{"formula": "magnesium metagermanate", "sg": "C2/m", "case": "+1% (001) biaxial strain", "xc": "rigid-ion Morse (force field)", "volume [Å³ per atom]": 11.2, "experiment": "unstrained MgGeO3 (C2/c): volume 10.88 Å³/atom (293 K, diffraction)"}
{"formula": "rhombohedral barium titanate", "sg": "R3m", "xc": "SevenNet-l3i5 (machine-learned potential)", "volume [Å³ per atom]": 13.6, "experiment": "volume 12.85 Å³/atom (diffraction)"}
{"formula": "Cr2Nb2CN", "sg": "P4mm", "case": "uniaxial [100] strain of +3%", "xc": "PBEsol", "volume [Å³ per atom]": 11.2}
{"formula": "GeSi2", "sg": "P-3m1", "case": "-3.6% biaxial strain in the (0001) plane", "xc": "r2SCAN", "volume [Å³ per atom]": 19.8}
{"formula": "AlIn5P6", "sg": "P3m1", "xc": "PBEsol+D3(BJ)", "volume [Å³ per atom]": 24.3}
{"formula": "Ge2C", "sg": "P-3m1", "xc": "PBE", "volume [Å³ per atom]": 17.8}
{"formula": "ordered Si0.5Ge0.2Sn0.3", "sg": "Cm", "case": "+1% (001) biaxial strain", "xc": "PBEsol", "volume [Å³ per atom]": 24.5}
{"formula": "rock-salt cerium nitride", "xc": "r2SCAN", "volume [Å³ per atom]": 16.0, "experiment": "volume 15.73 Å³/atom (diffraction)"}
{"formula": "In2GaN2As", "sg": "Imm2", "xc": "PBE", "volume [Å³ per atom]": 18.4}
{"formula": "Sn6CuAg5", "sg": "P-3m1", "xc": "CHGNet 0.3.0 (machine-learned potential)", "volume [Å³ per atom]": 23.1}
{"formula": "Au3Ge", "sg": "Fm-3m", "xc": "PBEsol", "volume [Å³ per atom]": 17.5}
{"formula": "BaSr2P2O8", "sg": "R-3m", "case": "+1.5% biaxial strain in the (0001) plane", "xc": "PBE", "volume [Å³ per atom]": 14.2}
{"formula": "Al2AsSb", "sg": "R3m", "case": "-1.5% biaxial strain in the (0001) plane", "xc": "PBE+D3", "volume [Å³ per atom]": 25.9}
{"formula": "Al3YLa2O9", "sg": "P4/mmm", "case": "+1.5% (001) biaxial strain", "xc": "r2SCAN", "volume [Å³ per atom]": 10.8}
{"formula": "HfWO5", "sg": "I4mm", "case": "at 1.5 GPa", "xc": "MACE-MPA-0 (machine-learned potential)", "volume [Å³ per atom]": 19.7}
{"formula": "cubic SrSnO3", "sg": "Pm-3m", "xc": "PBEsol", "volume [Å³ per atom]": 13.3, "experiment": "SrSnO3 (Pnma): volume 13.13 Å³/atom (diffraction)"}
{"formula": "AlTlPAs", "sg": "P3m1", "xc": "PBEsol", "volume [Å³ per atom]": 24.9}
{"formula": "HfLi8O6", "sg": "R-3", "case": "at a pressure of 6 GPa", "xc": "PET-MAD-S 1.6 (machine-learned potential)", "volume [Å³ per atom]": 8.3}
{"formula": "Ga2BiCl", "sg": "P-6m2", "xc": "rev-vdW-DF2", "volume [Å³ per atom]": 29.4}
{"formula": "KAs4O6I", "sg": "P6/mmm", "case": "+1.5% (0001) biaxial strain", "xc": "PBEsol", "volume [Å³ per atom]": 18.9, "experiment": "unstrained KAs4O6I (P6/mmm): volume 18.45 Å³/atom (diffraction)"}
{"formula": "VWN2", "sg": "P3m1", "xc": "revPBE", "volume [Å³ per atom]": 11.6}
{"formula": "aluminum antimonide", "sg": "F-43m", "xc": "PBE", "volume [Å³ per atom]": 30.3, "experiment": "volume 28.86 Å³/atom (diffraction)"}
{"formula": "silica", "sg": "I-4m2", "case": "+1.5% (100) biaxial strain", "xc": "non-SCC DFTB (tight binding)", "volume [Å³ per atom]": 20.3, "experiment": "unstrained SiO2 (P3221): volume 12.56 Å³/atom (diffraction)"}
{"formula": "TaVO4", "sg": "P-4m2", "xc": "r2SCAN", "volume [Å³ per atom]": 10.0}